Computed values

According to MACE-MPA-0 (machine-learned potential), triclinic AgAlGeSe3S (P1, No. 1) has an incompressibility of 31 GPa.
At the MACE-MPA-0 (machine-learned potential) level, SrTeO4 (R-3m) shows an average volume per atom of 13 Å³ per atom. Experimentally, SrTeO4 (Pbcn) has a volume of 15.40 Å³/atom (295 K, diffraction).
According to optB88-vdW, rhombohedral ScNaSe2 (R3m, No. 160) (in the ScAgSe2 lattice) has a calculated E_gap of 1.5 eV.
At the DFT (PBEsol) level, orthorhombic B2Al2N3As (Pmm2, No. 25) shows an average volume per atom of 10 Å³ per atom.
At the hybrid DFT (HSE06) level, rhombohedral Hg5S3SeTe (R3m, No. 160) (in the Cd5S3SeTe lattice) shows a calculated E_gap of 0.0 eV.
At the DFT (LDA) level, cubic NiSiP (F-43m, No. 216) (remark: without LO-TO splitting) shows an ω_max(Γ) of 266 cm⁻¹.
At the hybrid DFT (HSE06) level, KTlI2 (R3m) (on the lattice of RbTlI2) shows a calculated smallest direct gap of 3.662 eV.
At the r2SCAN+rVV10 level, fluorite-type CoSi2 (shear strain of +2.25% between the [110] and [001] directions) shows a calculated E_gap of 0.0 eV.
According to PBEsol+DMFT, NiB (Cmcm) has a largest screened d-shell local moment in the paramagnetic phase of 0.015 Bohr magnetons, an instantaneous d-shell moment (maximum over sites) of 1.054 Bohr magnetons and a quasiparticle mass enhancement factor m*/mb of 1.167.
At the vdW-DF level, rhombohedral NaGeAs (R3m, No. 160) shows an average volume per atom of 26 Å³ per atom.
At the hybrid DFT (HSE06) level, tetragonal K2TeBr4I2 (I4/m, No. 87) shows an average volume per atom of 39 Å³ per atom.
According to hybrid DFT (HSE06), monoclinic PbCdSn2Se4 (C2/m, No. 12) has a calculated smallest direct gap of 0.847 eV.